Calculated properties

orthorhombic Zr2GeSiO8 (No. 35) was studied in PET-MAD-S 1.6 (machine-learned potential), where its volume per atom equals 11 Å^3/atom.

Within PBE, orthorhombic Ti2SrBaO6 (No. 38) is found to have a volume per atom of 13 Å^3/atom.

monoclinic K5RbCl6 (No. 12) (+2.25% biaxial strain parallel to (100)) was studied in PBE0, where its theoretical bandgap energy equals 7.1 eV.

tetragonal Hg3CdSeTe3 (No. 123) was studied in MACE-MPA-0 (machine-learned potential), where its volume per atom equals 28 Å^3/atom.

Within PBEsol, rhombohedral WCs2Br3I3 (No. 160) is found to have a theoretical bandgap energy of 0.0 eV.

tetragonal ordered Ge0.9Si0.1 (No. 119) (shear strain of +2.25% between the [100] and [001] directions) was studied in PBE+D3(BJ), where its lowest optical-branch frequency at the BZ center (negative for an imaginary mode) equals 60.66 cm-1.

Within r²SCAN, cubic Zr4Mn3CaO12 (No. 204) is found to have a largest local spin magnetic moment μ_spin of 4.520 μB.

Within r²SCAN, Z phase (CrNbN) is found to have a volume per atom of 11 Å^3/atom. When CrNbN (P4/nmm) is measured, the volume is 11.36 Å³/atom (diffraction).

cubic SnK4S4 (No. 215) was studied in RPBE, where its average electron effective mass equals 0.46 m0.

Within PET-OMAD-S (machine-learned potential), monoclinic Zn2Cd3S3Se2 (No. 8) is found to have a GH of 21.05 GPa, a Hill-averaged Young's modulus of 56.60 GPa, a Voigt-Reuss-Hill Poisson ratio ν_VRH of 0.344, a speed of sound (longitudinal, polycrystalline) of 4.179 km/s, a polycrystalline transverse sound velocity of 2.035 km/s and a Debye temperature from elastic constants of 237.3 K.

Within PBE, cubic LaO (No. 225) (lattice fixed to that of NdO) is found to have a near-Fermi-level density of states (DOS, window half-width ≈ 0.2 eV) of 0.478 states/eV per atom and an average band velocity magnitude at EF of 7.242 10⁵ m/s.

Within PBEsol, cubic ScB12 (-2.25% biaxial strain parallel to (110)) is found to have a density of 3.010 g/cm³, a mean nearest-neighbor separation of 1.740 Å, a shortest B nearest-neighbour distance of 1.636 Å, a distance from boron to the furthest atom in its first coordination sphere of 1.763 Å and a strain perpendicular to the (110) plane of 0.785 %. As measured, unstrained ScB12 (cubic, Fm-3m) has a density of 2.836 g/cm³ (X-ray density).

Within PBEsol, monoclinic TiGeSi4N8 (No. 6) is found to have a harmonic average of the effective mass of holes over crystal directions of 1.061 m0.

orthorhombic ReMo3S8 (No. 44) (+1.5% strain applied along the [100] axis) was studied in GFN1-xTB (tight binding) (remark: doubtful: it relaxed to a cell whose proportions differ from the given one's by over 8%), where its volume per atom equals 18 Å^3/atom.

tetragonal GaNaSe2 (No. 140) was studied in BLYP (remark: doubtful: it includes the strain energy of another functional's geometry), where its formation enthalpy equals -0.9 eV/atom.

Within GLLB-SC, an isolated sheet of In2Te3 (lattice fixed to that of Sb2Te3) is found to have a theoretical bandgap energy of 1.3 eV.